Computed values

Within r²SCAN, trigonal Sn3Ge3Si2 (P3m1) (under biaxial strain of +0.5% in the (11-20) plane) is found to have a DOS within ~0.2 eV of EF of 0.037 states/eV per atom. hexagonal MoSnSe4 (P-6m2) was studied in rev-vdW-DF2, where its DOS within ~0.2 eV of EF equals 0.328 states/eV per atom. Within r²SCAN, L10 PdHg is found to have a DOS within ~0.2 eV of EF of 0.260 states/eV per atom and an avg. Fermi velocity vF of 10.06 10⁵ m/s. tetragonal CaZn2Ga2 (P4/nmm) was studied in GGA-PBE, where its DOS within ~0.2 eV of EF equals 0.330 states/eV per atom. Within GGA-PBEsol, AuIn3 (C2/m) (-2.25% biaxial strain in the (001) plane) is found to have a DOS within ~0.2 eV of EF of 0.389 states/eV per atom and a mean in-plane normal stress in the tension-positive convention of -1.179 GPa. Within GGA-PBE, cubic Ta4N (Pm-3m) is found to have a DOS within ~0.2 eV of EF of 0.684 states/eV per atom. Within GGA-PBE, cubic NiPt (Pm-3m) (at a pressure of 1.5 GPa) is found to have a DOS within ~0.2 eV of EF of 1.617 states/eV per atom and an avg. Fermi velocity vF of 3.279 10⁵ m/s. Within r²SCAN+rVV10, rhombohedral CoNiSi4 (R-3m) is found to have a DOS within ~0.2 eV of EF of 0.165 states/eV per atom. Within GGA-PBEsol, tetragonal ZnZrO2Se (P4/mmm) (fixed CdZrO2Se cell) is found to have a DOS within ~0.2 eV of EF of 0.283 states/eV per atom. Within GGA-PBEsol, orthorhombic Au3Ag3Sn2 (Pmm2) is found to have a DOS within ~0.2 eV of EF of 0.272 states/eV per atom. Within GGA-PBE, CaF2-type CoSi2 (under biaxial strain of -1.6% in the (001) plane) is found to have a DOS within ~0.2 eV of EF of 0.336 states/eV per atom and an avg. Fermi velocity vF of 7.487 10⁵ m/s. tetragonal AlPt2 (I4/mmm) was studied in GGA-PBE, where its DOS within ~0.2 eV of EF equals 0.383 states/eV per atom. Within WC, monoclinic W3Ru (P2/m) is found to have a DOS within ~0.2 eV of EF of 0.878 states/eV per atom and an avg. Fermi velocity vF of 4.420 10⁵ m/s. cubic LaTiO3 (under biaxial strain of +2.4% in the (001) plane) was studied in r²SCAN+rVV10, where its DOS within ~0.2 eV of EF equals 0.415 states/eV per atom and its mean in-plane normal stress in the tension-positive convention equals 7.961 GPa. Within AM05, rhombohedral Hf5AlSiC3 (R3m) is found to have a DOS within ~0.2 eV of EF of 0.308 states/eV per atom. cubic Au3Si (Fm-3m) was studied in TPSS, where its DOS within ~0.2 eV of EF equals 0.182 states/eV per atom and its avg. Fermi velocity vF equals 11.63 10⁵ m/s. Ti3C2F (P-4m2) (+1.12% shear strain between [100] and [001]) was studied in GGA-PBE, where its DOS within ~0.2 eV of EF equals 0.829 states/eV per atom, its total energy per atom referenced to zero strain equals 0.197 meV atom⁻¹ and its σ_shear equals 0.478 GPa. cubic RuIr (Pm-3m) (fixed RuAl cell) was studied in revPBE, where its DOS within ~0.2 eV of EF equals 1.764 states/eV per atom, its avg. Fermi velocity vF equals 3.421 10⁵ m/s, its spin polarization P close to the Fermi level equals 10.37 % and its maximum local spin moment equals 0.378 μ_B. WTaS3Se (P3m1) was studied in GGA-PBE, where its DOS within ~0.2 eV of EF equals 0.408 states/eV per atom. Within revPBE, cubic NbNiSi (F-43m) (at a pressure of 6 GPa) is found to have a DOS within ~0.2 eV of EF of 0.938 states/eV per atom and an avg. Fermi velocity vF of 3.131 10⁵ m/s. Within GGA-PBE, CoCu (C2/m) (remark: doubtful: the average over energy may be far from the value at the Fermi level itself, and can even change the other way) is found to have a DOS within ~0.2 eV of EF of 0.985 states/eV per atom, an avg. Fermi velocity vF of 2.609 10⁵ m/s and a spin polarization P close to the Fermi level of -65.20 %. Within GGA-PBEsol, trigonal AgCuAl (P3m1) is found to have a DOS within ~0.2 eV of EF of 0.294 states/eV per atom, an avg. Fermi velocity vF of 9.305 10⁵ m/s, an orientationally averaged unscreened plasma frequency of 7.616 eV, an unscreened plasma energy in the basal plane of 7.347 eV, an intraband plasma frequency ωp (E ∥ c) of 8.127 eV and an orientation-averaged ρλ product of 9.125 10⁻¹⁶ Ω m². Within GGA-PBE, trigonal In2HfZrSi2 (P-3m1) (fixed Mg2HfZrSi2 cell) is found to have a DOS within ~0.2 eV of EF of 0.780 states/eV per atom. purple plague (AuAl2) (Fm-3m) was studied in GGA-PBEsol, where its DOS within ~0.2 eV of EF equals 0.301 states/eV per atom, its avg. Fermi velocity vF equals 10.96 10⁵ m/s and its Tm equals 1210 K. In experiments on AuAl2 (Fm-3m), the melting point is 1333 K.